Sr2Pd2Bi3 [C2/m] by r2SCAN+rVV10 -> mean atomic volume 29 Å³ per atom
FeZr7Mo8O32 [C2] by r2SCAN+U -> mean atomic volume 11 Å³ per atom
CdZn2S3 [Cc, #9] by DFT (r2SCAN) -> mean atomic volume 21 Å³ per atom
ErPd3Zn2 [P63/mmc] by DFT (r2SCAN) -> mean atomic volume 17 Å³ per atom
Bi16Ni7MoO48 [C2/m, #12] by r2SCAN+U -> mean atomic volume 13 Å³ per atom
Co2VSe3 [P2_1/m, #11] by DFT (r2SCAN) -> mean atomic volume 20 Å³ per atom
Rb8Li8Mg7CoO16 [Cm, #8] by DFT (r2SCAN) -> mean atomic volume 14 Å³ per atom
Al7Ti8SbN16 [P-1, #2] by DFT (r2SCAN) -> mean atomic volume 9 Å³ per atom
LiAgTiF6 [P321] by DFT (r2SCAN) -> mean atomic volume 13 Å³ per atom
BaZn(CO3)2 [R-3] by r2SCAN+rVV10 -> mean atomic volume 12 Å³ per atom
Na4US5 [I4/m] by DFT (r2SCAN) -> mean atomic volume 22 Å³ per atom
zinc-blende BeTe by r2SCAN+rVV10 -> mean atomic volume 22 Å³ per atom
Pd2BiTe [P-6m2, #187] by DFT (r2SCAN) -> mean atomic volume 22 Å³ per atom
Ca5P8 [C2/m, #12] by DFT (r2SCAN) -> mean atomic volume 22 Å³ per atom
chalcopyrite AgGaS2 [I-42d, #122] by DFT (PBEsol) -> mean atomic volume 21 Å³ per atom; vs observed: volume = 21.15 Å³/atom (diffraction)
MgZn4O5 [P3m1, #156] by DFT (r2SCAN) -> mean atomic volume 12 Å³ per atom
Ta5Se2 [I4/mmm] by optB86b-vdW -> mean atomic volume 19 Å³ per atom
Mg32Nb15SbO72 [P3, #143] by DFT (r2SCAN) -> mean atomic volume 11 Å³ per atom
Cu by DFT (PBEsol) -> mean atomic volume 11 Å³ per atom; vs observed: volume = 11.81 Å³/atom (diffraction)
CoCd15Sn16As24P8 [P1, #1] by r2SCAN+rVV10 -> mean atomic volume 27 Å³ per atom
HfZr [P4/mmm, #123] by r2SCAN+rVV10 -> mean atomic volume 23 Å³ per atom
NbBe [Cmcm] by DFT (r2SCAN) -> mean atomic volume 13 Å³ per atom
La2AlGe2 [C2/c, #15] by DFT (r2SCAN) -> mean atomic volume 25 Å³ per atom
BaRhSn4 [Cmcm] by r2SCAN+rVV10 -> mean atomic volume 26 Å³ per atom